First-principles data

Compound  Space group  System  Method  Remark  Result  expt.
4H-ZnSe(10-10) slab  -  6.9-Å-thick slab  PBEsol  -  CBM depth below vacuum 4.06 eV  ZnSe (F-43m): electron affinity 4.09 eV (300 K)
IrCo2Ag  Pmmm  (110) surface, 4.3 Å film  SevenNet-l3i5 (machine-learned potential)  doubtful  surface energy σ 1.83 J/m^2  -
TaWTe4  P-6m2  Sb substituting for Te (next to 3 Ta), 25% Sb  LDA  doubtful: the average over energy may be far from the value at the Fermi level itself, and can even change the other way  D(E) averaged from about 0.4 eV below to about 0.4 eV above E<sub>F</sub> 0.454 states/eV per atom  -
Si<sub>2</sub>GeP<sub>3</sub>  -  sheet  PBE  -  ionization potential (IP) 5.78 eV  -
chalcopyrite ZnGeP<sub>2</sub>(110) slab  -  3.8-Å-thick slab  LDA  doubtful: it includes the strain energy of another functional's geometry  surface energy σ 0.86 J/m^2  -
Fe2Si  I4/mmm  Sb substituting for Si, 1 in 9  PBEsol  -  D(E) averaged from about 0.4 eV below to about 0.4 eV above E<sub>F</sub> 0.872 states/eV per atom; spin polarization near the Fermi level -15.86 %; total spin moment per cell 29.82 Bohr magnetons; largest single-site spin moment (m<sub>max</sub>) 1.811 Bohr magnetons  -
rhombohedral Al<sub>2</sub>PAs  R3m, rhombohedral  -  PBE  -  lattice parameter along the a axis 3.975 Å; unit cell dimension c 19.43 Å; mass density 2.995 g/cm^3; nearest-neighbor distance averaged over all atoms 2.410 Å; mean interatomic distance between aluminum and its 4 nearest neighbouring atoms 2.433 Å  -
WSSe  -  neutral S-on-W antisite defect (S<sub>W</sub>) in a sheet, supercell of 36 atoms  PBEsol  doubtful  electron work function 5.03 eV  -
rhombohedral Ag<sub>2</sub>ClBr(11-20) slab  R-3m, rhombohedral  5.9-Å-thick slab  HSE06@PBE  -  ionization potential (IP) 6.50 eV  -
monoclinic SnGe<sub>3</sub>O<sub>8</sub>  C2/m, monoclinic  -  PBEsol  doubtful  average high-frequency dielectric constant 4.535; static refractive index n(0) averaged over directions 2.130  -
zinc-blende CdTe  F-43m  (110) surface, 11.7 Å film  HSE06  -  ionization potential (IP) 5.78 eV  ionisation energy 5.8 eV ((110) face)
monoclinic HfZrO<sub>4</sub>(010) slab  Pc, monoclinic  15.1-Å-thick slab  PBEsol  -  ionization potential (IP) 7.10 eV  -
zinc-blende InP  F-43m  (110) surface, 16.6 Å film  r2SCAN+rVV10  -  ionization potential (IP) 5.43 eV  ionisation energy 5.69 eV ((110) face, photothreshold)
tetragonal Zn<sub>5</sub>SeTe<sub>4</sub>(100) slab  I-4, tetragonal  14.2-Å-thick slab  PBEsol  -  ionization potential (IP) 5.26 eV  -
tetragonal TiTaNbC<sub>3</sub>(110) slab  I4mm, tetragonal  4.4-Å-thick slab  LDA  doubtful: it includes the strain energy of another functional's geometry  surface energy σ 2.28 J/m^2  -
L12 PdAu<sub>3</sub>  -  -  WC  -  D(E) averaged from about 0.4 eV below to about 0.4 eV above E<sub>F</sub> 0.382 states/eV per atom; mixing energy relative to Pd and Au in the Fm-3m structure -64.24 meV per atom  -
orthorhombic TiSi(010) slab  Cmmm, orthorhombic  10.5-Å-thick slab  r2SCAN  -  D(E) averaged from about 0.2 eV below to about 0.2 eV above E<sub>F</sub> 0.690 states/eV per atom  -
Al2O3  R-3  (11-20) surface, 7.3 Å film  LDA  -  calculated VBM–CBM gap 3.42 eV  bulk Al2O3 (α (corundum), R-3c): band gap 9.0 eV (approximate value)
rhombohedral Al<sub>2</sub>SeS  R3m, rhombohedral  sheet, layer count 1  PBE+D3(BJ)  -  cleaving energy 0.29 J/m^2  -
tetragonal LaCu<sub>2</sub>Ge<sub>2</sub>(100) slab  I4/mmm, tetragonal  8.5-Å-thick slab  r2SCAN+rVV10  doubtful: it includes the strain energy of another functional's geometry  surface energy σ 1.65 J/m^2  -
Ag4Ga4S6TeSe  P1  -  PET-OMat-S (machine-learned potential)  -  Hill shear modulus 19.04 GPa; Hill-averaged Young's modulus 51.06 GPa; ω<sub>max</sub>(Γ) of the simulation cell 329.1 cm^-1; energy of mixing ΔE<sub>mix</sub> (reference states: Ag<sub>2</sub>Ga<sub>2</sub>S<sub>3</sub>Se and Ag<sub>2</sub>Ga<sub>2</sub>S<sub>3</sub>Te, both in space group C2) 2.268 meV per atom  -
InGaAlAs3  Imm2  -  PBEsol  -  reciprocal of the direction-averaged inverse hole effective mass 0.085 m₀; Hill shear modulus 35.07 GPa; Hill-averaged Young's modulus 89.22 GPa  -
orthorhombic Mo<sub>2</sub>CSi(100) slab  Pmn2<sub>1</sub>, orthorhombic  6.0-Å-thick slab  LDA  -  electron work function 4.82 eV  -
Pb2SeTe  R-3m  (11-20) surface, 6.8 Å film  LDA  -  surface energy σ 0.62 J/m^2  -